Within r²SCAN+rVV10, MgAl2SiP4 in Pmn21 is found to have a volume per atom of 20.6 Å3/atom. LiAl4Sb4Br in Pmn21 was studied in r²SCAN+rVV10, where its volume per atom equals 28.5 Å3/atom. LaCoGa in P4/nmm was studied in r2SCAN meta-GGA, where its volume per atom equals 21.7 Å3/atom. Within r²SCAN+D4, Mo13S25 in Pmma is found to have a volume per atom of 18.4 Å3/atom. Within r²SCAN+rVV10, LiAl5Te4 in I-4 is found to have a volume per atom of 29.4 Å3/atom. ZnCl2 in P-3m1 was studied in r²SCAN+rVV10, where its volume per atom equals 20.9 Å3/atom. In experiments on ZnCl2 (P21/c), the volume is 25.33 Å³/atom (diffraction). Ge2MoN4 in P63/mmc was studied in r2SCAN meta-GGA, where its volume per atom equals 11.5 Å3/atom. Within DFT-LDA, ScRh3Ge2 in Imma is found to have a volume per atom of 15.7 Å3/atom.